Simulation summary

B32 lithium aluminide by PBE => density of states within about 0.4 eV of the Fermi level 0.180 states/eV per atom
NiIrRu₂ (P3m1, No. 156) by r²SCAN => density of states within about 0.2 eV of the Fermi level 0.950 states/eV per atom, mean Fermi velocity 4.125 10⁵ m/s, Drude plasma energy (mean over directions) 6.842 eV, Drude plasma energy (in the basal plane) 7.108 eV, Drude plasma energy (along c) 6.278 eV, resistivity times mean free path, ρλ (mean over directions) 5.991 10⁻¹⁶ Ω m²
H-phase Ti₂CS, under an applied pressure of 5 GPa by LDA => density of states within about 0.2 eV of the Fermi level 0.234 states/eV per atom
rock-salt cadmium oxide by PBEsol => volume 13.0 Å³ per atom [observed: volume = 12.95 Å³/atom (diffraction)]
ordered CdSe₀.₅Te₀.₅ (R3m, No. 160) by PBEsol => elastic constant C33 74.01 GPa, elastic constant C44 12.49 GPa, Poisson's ratio (Hill average) 0.357, longitudinal speed of sound in a polycrystal 3.374 km/s, transverse speed of sound in a polycrystal 1.592 km/s, elastic Debye temperature 169.5 K
boron nitride (F-43m, No. 216) by PBEsol => highest zone-centre vibration of the computed cell 1151 cm⁻¹
ordered CdS₀.₅Te₀.₅ (R-3m, No. 166) by PET-OMAD-S (machine-learned potential) => volume 23.2 Å³ per atom
CdZnS2 (P-4m2), -2.4% biaxial strain in the (001) plane by PBE+D3(BJ) => energy relative to the unstrained cell 5.307 meV/atom, mean in-plane stress, positive in tension -1.617 GPa
Sc2AlN3 (I4/mmm) by optB88-vdW => hole mass (harmonic mean over directions) 0.347 m_e
Ga₃Pt₂ (P-3m1, No. 164), (0001)-plane biaxial strain: -0.75% by PBEsol => resistivity at 300 K 15.3 μΩ cm
ordered Sc₀.₅In₀.₅N (P-4m2, No. 115), (001)-plane biaxial strain: -1% by LDA => theoretical band gap 1.29 eV
rubidium azide (P4/mmm, No. 123) by LDA => lowest optical phonon at the zone centre (negative if imaginary) 126.9 cm⁻¹